DFT results

Crystal  Space group  Case  Functional  Remark  Result  experiment
ordered In₀.₅Ga₀.₅P₀.₅As₀.₅ (010) surface  Pmm2  10.2 Å thick  HSE06  -  EA 3.94 eV  -
VMo₄Ir₅ intermetallic  P4/mmm  -  r2SCAN  -  volume per atom 14.5 Å^3/atom  -
rhodium aluminum boride Rh₆Al₂B  Fm3̄m  (111)-oriented surface, 4.5 Å thick  r2SCAN  -  near-Fermi-level density of states (DOS, window half-width ≈ 0.2 eV) 1.260 states/eV per atom  -
Ge1 Mn1 Se4  P2/m  two-dimensional crystal, layer count 2  HSE06  -  work function 5.69 eV  -
Pt₁₂GaPbAl₂ intermetallic  I4/mmm  -  r2SCAN  -  R(589 nm) 61.62 %; refractive index at a wavelength of 589 nm 4.803; k (589 nm) 4.047; refractive index at a wavelength of 193 nm 1.837; k (193 nm) 1.763  -
TaMn₂Ga intermetallic  Fm3̄m  Nb_Ta center, substituted fraction x = 1/8  PBEsol+DMFT  -  max. long-lived d moment (PM state) 1.402 μB; highest instantaneous on-site magnetic moment of the d electrons 2.402 μB  -
rhombohedral LaCuO₃  -  Ba_La center, substituted fraction x = 1/8  r²SCAN+SOC  -  near-Fermi-level density of states (DOS, window half-width ≈ 0.4 eV) 0.218 states/eV per atom  -
As3 P2 Sb1 Sc6  C2/m  -  r2SCAN  -  near-Fermi-level density of states (DOS, window half-width ≈ 0.4 eV) 0.133 states/eV per atom  -
Hf7C3  R-3m  Ta substituting for Hf (site 4 of 4), 1 in 28  r²SCAN+SOC  -  near-Fermi-level density of states (DOS, window half-width ≈ 0.4 eV) 0.561 states/eV per atom  -
MnNi₅Zn₆ intermetallic  Immm  (001)-oriented surface, 5.6 Å thick  HSE06  doubtful: it includes the strain energy of another functional's geometry  surface energy per unit area 1.54 J m-2  -
4Hc-TaSe₂  -  Si_Se center (site 2 of 4), 12.5% Si doping  rVV10  -  near-Fermi-level density of states (DOS, window half-width ≈ 0.4 eV) 0.640 states/eV per atom  -
Sr2Pt3PdAl4  P-4m2  neutral Pt-on-Al antisite (site 1 of 3), 30-atom cell  vdW-DF2  -  near-Fermi-level density of states (DOS, window half-width ≈ 0.4 eV) 0.461 states/eV per atom  -
CmO₂  Fm3̄m  In_Cm center, substituted fraction x = 1/8  HSE06  doubtful  near-Fermi-level density of states (DOS, window half-width ≈ 0.4 eV) 0.220 states/eV per atom; electron spin polarization in an energy window around EF 100 %  -
C1 Hf3 N4 Zr2 (110) surface  I4mm  9.1 Å thick  HISS  doubtful: it includes the strain energy of another functional's geometry  surface energy per unit area 1.63 J m-2  -
Ti6Pt7Al16  Fm-3m  Si substituting for Al (13-fold site), 1 in 16  rVV10  -  near-Fermi-level density of states (DOS, window half-width ≈ 0.4 eV) 0.341 states/eV per atom  -
S1 Sb2 Sc3 (112̄0) surface  P3̄m1  7.8 Å thick  v2-sregTM  -  calculated band-gap energy 0.00 eV  -
YSc₇ intermetallic  Fm3̄m  -  HSE06  -  near-Fermi-level density of states (DOS, window half-width ≈ 0.4 eV) 1.429 states/eV per atom  -
pyrochlore Lu₂Ir₂O₇  -  N_O center (next to 4 Lu), substituted fraction x = 1/28  r2SCAN  -  near-Fermi-level density of states (DOS, window half-width ≈ 0.4 eV) 0.435 states/eV per atom  -
HfAuIn intermetallic  P6̄m2  (112̄0)-oriented surface, 9.3 Å thick  BEEF-vdW  doubtful: it includes the strain energy of another functional's geometry  surface energy per unit area 1.05 J m-2  -
La3Bi2S  P-3m1  P substituting for S, 1 in 4  SOGGA  doubtful: it includes the strain energy of another functional's geometry  ΔE_sub 1.13 eV  -
gallium bromide GaBr₂  -  (001)-oriented film, approx. thickness 10 Å, I instead of the outermost Br  r²SCAN+rVV10  -  EA 3.59 eV  -
tetragonal CaCl₂  -  -  PBEsol  -  volume per atom 27.7 Å^3/atom  CaCl2 (Pnnm): volume 28.09 Å³/atom (diffraction)
Zr₂AgIn intermetallic  I4/mmm  Va_Ag (q = 0) center, supercell of 32 atoms  r2SCAN  -  near-Fermi-level density of states (DOS, window half-width ≈ 0.4 eV) 0.943 states/eV per atom  -
TaNi₃ intermetallic  -  (0001)-oriented film, approx. thickness 13 Å, Fe instead of the outermost Ni  PBEsol+DMFT  -  max. long-lived d moment (PM state) 1.128 μB; highest instantaneous on-site magnetic moment of the d electrons 2.054 μB; quasiparticle mass renormalisation 2.199  -